First-principles data

According to SevenNet-l3i5+D3(BJ) (machine-learned potential), SnTiPbBaO6 (P4/nmm, No. 129) has a formation enthalpy of -2.3 eV per atom. At the SevenNet-0 (machine-learned potential) level, LiBiSn2O6 (R3) (remark: without LO-TO splitting) shows a highest-frequency Γ mode without LO–TO splitting of 669 cm-1. At the LDA level, ordered Sn0.25Si0.25Ge0.5 (P3m1, No. 156) (biaxially strained by +3% in the (0001) plane, cell otherwise fixed) (remark: without LO-TO splitting) shows a highest-frequency Γ mode without LO–TO splitting of 339 cm-1. According to PBE, Zn2NBr (Pnma) (+2.4% biaxial strain in the (100) plane, other dimensions held) (remark: doubtful) has a hole conductivity effective mass (directional harmonic mean) of 0.718 m₀. At the PET-MAD-S 1.6 (machine-learned potential) level, rock-salt lead telluride shows a shear modulus (VRH average) of 20.13 GPa, an E_Hill of 51.42 GPa, a C11 of 104.3 GPa, a C12 of 5.45 GPa, a C44 of 9.90 GPa and a ν_H of 0.277. Experiment gives it a shear modulus of 21.1 GPa (rock salt, ultrasonic sound velocity), a Young's modulus of 58 GPa, a C11 of 107.95 GPa (altaite, 298 K), a C12 of 7 GPa (single crystal, 300 K), a C44 of 13 GPa (altaite, 298 K) and a Poisson's ratio of 0.28 (300 K, ultrasonic pulse-echo). At the AM05 level, CuRuTi2 (P4mm, No. 99) shows an average volume per atom of 14 Å^3/atom. According to SevenNet-0 (machine-learned potential), Sn3ZrBa4O12 (Im-3m, No. 229) has an average volume per atom of 15 Å^3/atom. According to MACE-MPA-0 (machine-learned potential), CuPt-ordered Ga0.5Al0.5As (uniaxial strain ∥ [0001]: -3%) has an average volume per atom of 23 Å^3/atom. At the GW (G0W0@PBE) level, HfSiC2 (P3m1, No. 156) (sheared by +2.25% between the [1-100] and [0001] axes) shows a computed energy gap of 1.6 eV. According to PBEsol, LaFeO3 (lanthanum ferrite) (R-3c, No. 167) (under an applied pressure of 3 GPa) has a cell parameter a of 5.408 angstrom, a c of 13.02 angstrom, a crystallographic density D_x of 7.336 g/cm³, a mean distance to the closest neighbouring atom of 2.024 angstrom and a minimum distance from Fe to any other atom of 1.918 angstrom. In experiments on LaFeO3 (orthorhombic, Pnma) at ambient pressure, the density is 6.63 g/cm³. At the LAK level, ordered Ga0.25Al0.75Sb (Pmm2, No. 25) (under an applied pressure of 2 GPa) (remark: doubtful) shows a DOS within ~0.2 eV of E_F of 0.486 states/eV per atom. According to PBEsol, CoAl (cobalt aluminide) (R-3m, No. 166) (uniaxial strain ∥ [11-20]: -1.5%) has a DOS within ~0.2 eV of E_F of 0.904 states/eV per atom, a mean magnitude of the group velocity on the Fermi surface of 3.442 10⁵ m/s, an electron spin polarization in an energy window around E_F of -26.57 %, a highest spin moment of any atom of 0.634 μB, an E_strain of 1.543 meV/atom and a longitudinal stress in uniaxial tension (+) or compression (−) of -2.762 GPa. At the PW91 level, CrWHfN3 (P3m1) (remark: not the ground state) shows a DOS within ~0.4 eV of E_F of 0.415 states/eV per atom and a highest spin moment of any atom of 2.070 μB. According to PBEsol, MgLu2Ga (Fm-3m) has a bulk modulus B_0 of 62 GPa. At the PET-MAD-S 1.6 (machine-learned potential) level, Sc2LaS4I (P4/mmm, No. 123) shows a wavenumber of the lowest-lying optical phonon at the Brillouin zone centre (negative if imaginary) of -33.09 cm-1. According to PBE, Co3Ni2Si10 (C2/m) (+2.4% biaxial strain in the (001) plane) has a DOS within ~0.4 eV of E_F of 0.244 states/eV per atom, an E_strain of 11.14 meV/atom and an average in-plane stress (tensile positive) of 5.644 GPa. At the PBEsol level, KNa2AuO2 (I4mm) shows a formation enthalpy of -1.1 eV per atom. At the PBE level, MnNb2B2 (P4/mbm, No. 127) shows a DOS within ~0.2 eV of E_F of 0.524 states/eV per atom, an electron spin polarization in an energy window around E_F of 30.63 % and a highest spin moment of any atom of 0.444 μB. According to PBE, monoclinic ZrO2 (P21/c) (+0.8% biaxial strain in the (100) plane) has an E_strain of 1.545 meV/atom and an average in-plane stress (tensile positive) of 2.837 GPa. According to MEAM (force field), Mn2CoFe (F-43m, No. 216) (biaxially strained by -2% in the (111) plane) has an E_strain of 10.36 meV/atom and an average in-plane stress (tensile positive) of -7.240 GPa. At the r2SCAN level, SnCuAg2 (P21/m, No. 11) shows a DOS within ~0.2 eV of E_F of 0.243 states/eV per atom. At the PBE level, SnMg2SiO6 (R3, No. 146) (biaxially strained by +3% in the (0001) plane) shows an ε_s of 13. At the PET-OMat-S+D3(BJ) (machine-learned potential) level, Hf2S3Se (P3m1) shows a C44 of 14.65 GPa and a ν_H of 0.220. According to PBEsol, BiSc3O6 (R32, No. 155) (R3 ordered phase, 38% dissimilar pairs) has an average volume per atom of 13 Å^3/atom. At the r2SCAN level, NiAl (C2/m) (+1% biaxial strain in the (010) plane) shows a cell parameter a of 11.22 angstrom, a b-axis length of 2.680 angstrom, a c of 5.096 angstrom, a crystallographic density D_x of 5.771 g/cm³, a mean distance to the closest neighbouring atom of 2.453 angstrom and a minimum first-shell coordination distance d_min of Ni of 2.446 angstrom. In experiments on unstrained NiAl (Pm-3m), the density is 5.86 g/cm³. According to optB88-vdW, ZnSb2 (Pa-3, No. 205) has a DOS within ~0.4 eV of E_F of 0.547 states/eV per atom. At the PBEsol level, Ni2PdIrSi4 (Pm, No. 6) shows a cell parameter a of 5.257 angstrom, a b-axis length of 3.401 angstrom, a c of 5.897 angstrom, a crystallographic density D_x of 8.321 g/cm³, a mean distance to the closest neighbouring atom of 2.330 angstrom and a conventional unit cell angle β of 90.27 degrees. According to PBE, ordered Sn0.5Ge0.5C7 (P-42m, No. 111) has a bulk modulus B_0 of 291 GPa. At the MACE-MPA-0 (machine-learned potential) level, Ag5CuSn2 (Pmm2) shows a wavenumber of the lowest-lying optical phonon at the Brillouin zone centre (negative if imaginary) of 46.33 cm-1. According to LDA, PrCd3 (R-3m, No. 166) (biaxially strained by +2% in the (0001) plane, cell otherwise fixed) has a highest spin moment of any atom of 2.236 μB. According to PBE, Zn5MgO6 (P31m, No. 157) has a cell parameter a of 5.694 angstrom, a c of 5.285 angstrom, a crystallographic density D_x of 5.004 g/cm³, a mean distance to the closest neighbouring atom of 1.996 angstrom, a minimum first-shell coordination distance d_min of Mg of 1.984 angstrom and a d_max from Mg to its first coordination shell of 1.993 angstrom. At the LDA level, AlIn2P3 (I-4m2, No. 119) shows a Debye temperature derived from elastic moduli of 350.2 K.